Computed values

Bi3NbO7 [P-1], O vacancy, site 2i at 0.28 0.04 0.43, in the growth that favours it most by r²SCAN with HSE06 band edges (remark: further charges may be stable; By its imaginary polar vibration the perfect crystal would distort at 0 K, and these numbers are for the undistorted form) => formation energy with the Fermi level at midgap 0.17 eV
wurtzite ZnO [P63mc] by r2SCAN meta-GGA => shortest Zn–O bond length 1.97 Å
InP [F-43m, No. 216], migration of the Sn_In–Va_In pair, zinc-blende, doubly negative by r2SCAN meta-GGA => 3D migration barrier 1.96 eV, highest transition-state energy among solute hops 1.96 eV
KLiWO4·H2O [Pbca], neutral K vacancy, K-rich by r2SCAN meta-GGA => defect formation energy (no ionic relaxation) 6.45 eV, ΔM_tot 1 μ_B
AlAsO4 [P3121], Mo on As's site by r²SCAN with HSE06 band edges => ZPL for capture of a valence-band hole (initial charge state 0) 4.33 eV, Franck-Condon shift d_FC for capture of a hole by a center of charge 0 1.38 eV, mean phonon energy E_ph for capture of a hole by the 0 charge state 89 meV, lower bound to the Huang-Rhys S factor for hole capture at a centre in charge state 0 15.5, classical nonradiative hole-trapping barrier (defect charge 0 before capture) 1.57 eV, E_em (radiative h⁺ capture, initial charge 0) 2.95 eV
alpha′-Ga2S3 [Cc, No. 9], Ga antisite on the S site (Ga_S), 4a (0.2, 0.09, 0.63) by r²SCAN with HSE06 band edges (remark: further charges may be stable) => ZPL for capture of a valence-band hole (initial charge state 0) 1.65 eV, Franck-Condon shift d_FC for capture of a hole by a center of charge 0 0.52 eV, mean phonon energy E_ph for capture of a hole by the 0 charge state 23 meV, lower bound to the Huang-Rhys S factor for hole capture at a centre in charge state 0 22.5, classical nonradiative hole-trapping barrier (defect charge 0 before capture) 0.60 eV, E_em (radiative h⁺ capture, initial charge 0) 1.13 eV
Ba10Bi4O3 (0 0 1) [I4/mmm, No. 139], terminated by BaBi over Ba2O by r²SCAN+rVV10 => work function φ 1.9 eV
AgAsS (1 0 0) [Pnma, No. 62], terminated by Ag over S, from the bulk band edges by HSE06 hybrid DFT => IP 5.0 eV
calcium ferrite-type Al2MgO4 (1 0 0), terminated by O over Al by r2SCAN meta-GGA => onset of empty surface states below the bulk CB edge 1.74 eV, mean of the two principal surface stresses (tension positive) 0.4 N/m
MnTa4S8 [P63/mmc], (0001) surface, ending in 4 S over 4 Ta by r2SCAN meta-GGA => work function φ 6.0 eV
α-quartz O2Si [P3_221, No. 154], C–Mg defect pair (C_O–Mg_Si) by HSE06 hybrid DFT (remark: the host may rearrange around Mg_Si(0)) => pair binding energy (positive = bound) for neutral defects 5.00 eV
FeMo3S4 [P-1], neutral Fe vacancy, Fe-rich by r2SCAN meta-GGA => E_f 0.2 eV
BaGe2O5 [Cmce, No. 64], substitutional Sb on the Ge site (Sb_Ge), 8f position, fractional coordinates 0, 0.17, 0.82, synthesis conditions most favouring the defect by r²SCAN with HSE06 band edges (remark: further charges may be stable) => defect formation energy ΔH_D,q (q = +1, E_F = E_V) -2.60 eV, defect formation energy ΔH_D,q (q = -1, E_F = E_V) 5.14 eV
monoclinic HfO2, substitutional Br on the O site (Br_O), 4e site (0.43, 0.17, 0.66) by HSE06 hybrid DFT => FWHM at 300 K of the luminescence from hole capture by a centre of charge 0 0.59 eV
O2SrZn [Pnma, No. 62], substitutional Li on the Zn site (Li_Zn) by DD-RSH-CAM (remark: further charges may be stable) => (1+/0) CTL above the VBM 1.45 eV, (1+/0) CTL below the CBM 3.87 eV, (0/1−) CTL above the VBM 1.53 eV, (0/1−) CTL below the CBM 3.78 eV
OTeZr [P4/nmm, No. 129], substitutional Co on the Zr site (Co_Zr) by HSE06 hybrid DFT => (0/1−) CTL above the VBM 0.34 eV, (0/1−) CTL below the CBM 0.95 eV
Br4K2Pd (1 1 1) [P4/mmm, No. 123], terminated by Br over K2PdBr2 by r²SCAN+rVV10 => mean of the two principal surface stresses (tension positive) 0.1 N/m
V5W3 (0 1 0) [Cmmm, No. 65], terminated by V2W2 over V3W by r2SCAN meta-GGA => work function φ 4.9 eV
wurtzite AlN [P6_3mc, No. 186], C–O defect pair (C_N–O_N) by HSE06 hybrid DFT => metastable (1−/2−) CTL above the VBM 5.44 eV, metastable (1−/2−) CTL below the CBM 0.16 eV
NaFeO2 [P41212], neutral Fe vacancy, Fe-rich by r²SCAN+U => E_f 7.8 eV
monoclinic O3SiZn pyroxene (1 0 0), terminated by half a plane of Zn over 2 O, from the bulk band edges by HSE06 hybrid DFT => conduction band minimum below the vacuum level 1.8 eV
Bi0.733As1.267Te3 [R-3m, No. 166], random alloy by r²SCAN+rVV10 => ΔE_mix 14.2 meV/atom, ΔH_mix/[x(1 − x)] 0.153 eV per shared site, density ρ 6.66 g/cm³, relative volume of mixing ΔV_mix/V_Vegard 2.5 %
Ga3O7V [R3m, No. 160], vacant O site (Va_O), Wyckoff 9b, (x, y, z) = (0.2, 0.8, 0.77) by r²SCAN with HSE06 band edges (remark: further charges may be stable; The perfect crystal gains by a distortion that a defect or a carrier set off in another calculation, so it is probably unstable at 0 K, and these numbers are for the undistorted form) => unpaired electron count at charge +2 0.00, unpaired electron count at charge +1 1, unpaired electron count at charge 0 0.00
monoclinic O2Zr [P2_1/c, No. 14], Al–Ca defect pair (Al_Zr–Ca_Zr) by HSE06 hybrid DFT (remark: the host may rearrange around Al_Zr–Ca_Zr(0); the host may rearrange around Al_Zr–Ca_Zr(-1)) => (0/1−) CTL above the VBM 0.85 eV, (0/1−) CTL below the CBM 4.36 eV
Ca4MgN6Si2 [Fddd, No. 70], vacant Ca site (Va_Ca), at (0.12, 0.12, 0.47), Wyckoff 16g, synthesis conditions most conducive to this defect by r²SCAN with HSE06 band edges (remark: further charges may be stable) => formation energy with the Fermi level at midgap 1.85 eV
AsCdGaS (11-20) [R3m, No. 160], terminated by AsCdGaS over AsCdGaS by r2SCAN meta-GGA => specific surface energy 0.6 J/m2
Cu3Au-type CrPt3, neutral vacant Pt site (Va_Pt), Pt-rich limit by r2SCAN meta-GGA => E_f 1.4 eV
Ga2TiO5 [Cmcm], (100) surface, ending in Ga2TiO5 over Ga2TiO5, from the bulk band edges by HSE06 hybrid DFT => conduction band minimum below the vacuum level 3.0 eV
AsEuPt [I4_1md, No. 109] by r2SCAN meta-GGA => net magnetization 0.0 μB per atom; vs observed: saturation moment per atom 2.333 μB (tetragonal LaPtSi-type, single crystal, in a saturating field, 2 K, isothermal magnetisation)
BiIrSe [P213], F on Se's site by r²SCAN with HSE06 band edges (remark: further charges may be stable) => (1+/0) CTL above the VBM 1.17 eV, (1+/0) CTL below the CBM 0.01 eV
Ba3CaIr2O9 (0001) [P-3m1, No. 164], terminated by half a plane of Ca over Ba by r2SCAN meta-GGA => site-projected magnetic moment of the outermost Ir atoms 0.77 μ_B
ZnTe [F-43m], Cl on Te's site next to P on Te's site by HSE06 hybrid DFT => net magnetic moment of the defect with charge 0 0 μ_B